Calculated properties

Q: What does r2SCAN give for Rb2AuBr3Cl (Amm2)?
A: The lattice parameter a is 4.465 angstrom, the length of lattice vector b is 10.49 angstrom, the c is 10.91 angstrom, the volumetric mass density is 4.178 g/cm^3, the avg. NN distance r_NN is 2.771 angstrom and the mean bond length at the Rb site for 8-fold coordination is 3.490 angstrom.

In experiments on unstrained TaP (I41md), a = 3.318, c = 11.339 Å (295 K, powder X-ray diffraction). In experiments on unstrained TaP (tetragonal, I41md), the density is 11.15 g/cm³.
Task: estimate the r2SCAN result for TaP (I4_1md) (-2.4% uniaxial strain along [001]).
Answer: lattice parameter a 3.343 angstrom, c 11.13 angstrom, volumetric mass density 11.31 g/cm^3, avg. NN distance r_NN 2.509 angstrom, shortest P–neighbor distance in the first coordination shell 2.509 angstrom and longest P–X distance (X = first-shell neighbor) 2.534 angstrom

Experimentally, unstrained InZr2N (MAX phase, P63/mmc) has a = 3.27, c = 14.83 Å. Experimentally, unstrained InZr2N (P63/mmc) has a density of 7.53 g/cm³ (theoretical density from lattice parameters).
Q: What does r2SCAN give for MAX-phase InZr2N (+0.75% uniaxial strain along [0001])?
A: The lattice parameter a is 3.284 angstrom, the c is 15.01 angstrom, the volumetric mass density is 7.372 g/cm^3, the avg. NN distance r_NN is 2.490 angstrom, the shortest In–neighbor distance in the first coordination shell is 3.133 angstrom and the longest In–X distance (X = first-shell neighbor) is 3.284 angstrom.

Q: What does PBEsol give for In4TlI5 (Immm)?
A: The lattice parameter a is 4.822 angstrom, the length of lattice vector b is 6.821 angstrom, the c is 24.12 angstrom, the volumetric mass density is 5.435 g/cm^3, the avg. NN distance r_NN is 3.403 angstrom and the mean bond length at the I site for 6-fold coordination is 3.410 angstrom.

Q: What does PBEsol give for Sn2In2Cu (Fmm2)?
A: The lattice parameter a is 4.425 angstrom, the length of lattice vector b is 4.569 angstrom, the c is 22.38 angstrom, the volumetric mass density is 7.790 g/cm^3, the avg. NN distance r_NN is 2.953 angstrom and the mean bond length at the Cu site for 12-fold coordination is 2.947 angstrom.

Task: estimate the HSE06 result for VCs2I3F (Immm) (+3% uniaxial strain along [010]).
Answer: lattice parameter a 4.275 angstrom, length of lattice vector b 6.354 angstrom, c 19.73 angstrom, volumetric mass density 4.440 g/cm^3, avg. NN distance r_NN 2.955 angstrom and shortest V–neighbor distance in the first coordination shell 2.138 angstrom

Q: What does r2SCAN give for NbAu4 (I4/m) (-2.4% uniaxial strain along [001])?
A: The lattice parameter a is 6.479 angstrom, the c is 4.136 angstrom, the volumetric mass density is 16.85 g/cm^3, the avg. NN distance r_NN is 2.859 angstrom, the shortest Au–neighbor distance in the first coordination shell is 2.854 angstrom and the longest Au–X distance (X = first-shell neighbor) is 2.978 angstrom.

Task: estimate the r2SCAN result for In3HfSc2 (P4/mmm).
Answer: lattice parameter a 3.177 angstrom, c 12.99 angstrom, volumetric mass density 7.760 g/cm^3 and avg. NN distance r_NN 3.119 angstrom

Task: estimate the r2SCAN result for Hg5Se3Te2 (Imm2).
Answer: lattice parameter a 4.491 angstrom, length of lattice vector b 22.43 angstrom, c 6.316 angstrom, volumetric mass density 7.804 g/cm^3 and avg. NN distance r_NN 2.702 angstrom

Q: What does PBEsol give for Sc3SiC (Pm-3m)?
A: The lattice parameter a is 4.385 angstrom, the volumetric mass density is 3.446 g/cm^3 and the avg. NN distance r_NN is 2.374 angstrom.

Q: What does r2SCAN+D3(BJ) give for GeS2O8 (C2/m) (remark: doubtful)?
A: The lattice parameter a is 9.233 angstrom and the length of lattice vector b is 6.786 angstrom.

Q: What does HSE06+D3 give for GeIBr2 (C2/m) (at 6 GPa)?
A: The lattice parameter a is 6.419 angstrom, the length of lattice vector b is 10.73 angstrom, the c is 7.060 angstrom, the volumetric mass density is 5.218 g/cm^3, the avg. NN distance r_NN is 2.317 angstrom and the shortest I–neighbor distance in the first coordination shell is 2.455 angstrom.